First-principles data

r2SCAN meta-GGA gives aluminum antimonide [P4/mmm] (in the unit cell of GaSb) (remark: doubtful) a mean Fermi velocity ⟨v_F⟩ of 10.20 10⁵ m/s.

vdW-DF-cx predicts that ordered ZnS₀.₈Te₀.₂ [R3m] has a calculated direct band gap of 0.152 eV.

TPSS gives a sheet of TiSn2S6 (+1.5% biaxial strain in its plane) an ionization energy of 6.64 eV.

SCAN gives Ga₃AlPAs₃ [R3m] a calculated band-gap energy of 1.26 eV.

GFN1-xTB (tight binding) predicts that ordered W₀.₂₅Mo₀.₇₅S₂ [P-6m2] (under biaxial strain of -2.4% in the (0001) plane) (remark: doubtful: it relaxed to a cell whose proportions differ from the given one's by over 8%) has a cell volume per atom of 16.9 Å^3/atom.

PET-OMat-S (machine-learned potential) gives hafnium niobium silicide (HfNb₃Si₄) [Pm] a Voigt–Reuss–Hill shear modulus of 103.2 GPa and a Young's modulus E in the Hill approximation of 259.3 GPa.

DFT (PBE) gives NiAg2Al3 [P4/mmm] (+1.5% biaxial strain in the (001) plane) a cell volume per atom of 15.1 Å^3/atom.

mBJ gives AlTaO4 [P2/c] (at 5 GPa) a calculated direct band gap of 5.137 eV.

optB88-vdW gives Hf3ZrO8 [P1] an electron effective mass of 1.39 m_0.

GFN1-xTB (tight binding) gives Al7As6Sb [I-4m2] (remark: without LO-TO splitting) a maximum zone-center phonon frequency (no LO-TO splitting) of 391 cm^-1.

r2SCAN meta-GGA predicts that CsBiF4 [R-3m] (at 1.5 GPa) has a cell volume per atom of 19.3 Å^3/atom.

DFT-LDA predicts that ZnIn₂S₂Se₂ [Cmm2] has a calculated direct band gap of 0.948 eV.

DFT (PBE) gives SiGe [C2/m] (remark: doubtful) an electron effective mass of 0.29 m_0.

r2SCAN meta-GGA predicts that nickel bromide (NiBr₃) [R-3] has a largest local magnetic moment (spin contribution) of 0.958 Bohr magnetons.

DFT (PBEsol) predicts that TlGaSSe [P4/mmm] (in the unit cell of TlInSSe) has a N(E) within ~0.2 eV of E_F of 0.559 states/eV per atom and a mean Fermi velocity ⟨v_F⟩ of 6.407 10⁵ m/s.

DFT (PBEsol) gives Ni3Zn3GaSb [Amm2] (-1.2% biaxial strain in the (001) plane) a cell volume per atom of 13.4 Å^3/atom.

DFT (PBEsol) gives Ti₂NbAl₅ intermetallic [Pmm2] a cell volume per atom of 15.7 Å^3/atom.

PBEsol0 gives ordered Ti₀.₅Zr₀.₅O₂ [Cmmm] a calculated direct band gap of 4.605 eV. Experimentally, Ti0.5Zr0.5O2 (alloy, Pbcn) has a band gap of 3.65 eV (diffuse reflectance at room temperature).

MS2 predicts that a freestanding sheet of tin rhenium sulfide (SnReS₄) (remark: doubtful) has a N(E) within ~0.2 eV of E_F of 0.148 states/eV per atom.

DFT (PBE) gives cesium zinc chloride (Cs₃ZnCl₅) [I4/mcm] (uniaxially strained by +1% along [100]) (remark: doubtful) a directional harmonic mean hole mass ⟨1/m_h*⟩⁻¹ of 2.323 m_0.

DFT (PBE) gives GeSi₂ [C2/m] (uniaxially strained by -3% along [100]) an energy relative to the unstrained structure of 8.613 meV/atom and a uniaxial normal stress (compression negative) of -4.259 GPa.

CHGNet 0.3.0 (machine-learned potential) predicts that α-hafnium has a softest optical mode frequency at q = 0 (negative if unstable) of 35.05 cm^-1.

DFT (PBE) gives ordered Hg₀.₅Zn₀.₅Te [P3m1] a softest optical mode frequency at q = 0 (negative if unstable) of 25.82 cm^-1.

PET-OMat-S (machine-learned potential) predicts that CaHgSn₂ intermetallic [P4/mmm] has a cell volume per atom of 26.4 Å^3/atom.

r2SCAN meta-GGA gives ordered InP₀.₅As₀.₅ [P-4m2] (remark: without LO-TO splitting) a maximum zone-center phonon frequency (no LO-TO splitting) of 298 cm^-1.

DFT (PBE) predicts that CuAu-type NiPt (remark: doubtful) has a direction-averaged ρλ of 4.962 10⁻¹⁶ Ω m² and a basal-plane ρλ of 4.932 10⁻¹⁶ Ω m².

DFT (PBE) gives CsTlAs₂F₁₂ [P-1] (under biaxial strain of -1.2% in the (001) plane) (remark: doubtful) a directional harmonic mean hole mass ⟨1/m_h*⟩⁻¹ of 7.227 m_0.

DFT (PBE) gives magnesium cobaltite [Fd-3m] (relaxed from Fd-3m) a speed of sound (shear waves, polycrystal) of 3.808 km s⁻¹ and a Debye temperature from elastic constants of 595.8 K.

PET-OMat-S (machine-learned potential) predicts that gray arsenic [R-3m] has a C44 of 43.09 GPa and a maximum zone-centre vibrational frequency of the computational cell of 246.8 cm^-1. When it is measured, the C44 is 22.57 GPa (295 K, quoted from Pace et al.).

SevenNet-l3i5 (machine-learned potential) gives NdNi3C [Pm-3m] (remark: without LO-TO splitting) a maximum zone-center phonon frequency (no LO-TO splitting) of 453 cm^-1.

DFT (PBE) predicts that lanthanum iron oxide (La₃FeO₆) [P3m1] has a net magnetization of 0.50 μ_B/atom.

mBJ predicts that magnesium cadmium mercury selenide (MgCdHgSe₃) [P3m1] (under biaxial strain of -0.8% in the (11-20) plane) has a directional harmonic mean hole mass ⟨1/m_h*⟩⁻¹ of 0.350 m_0.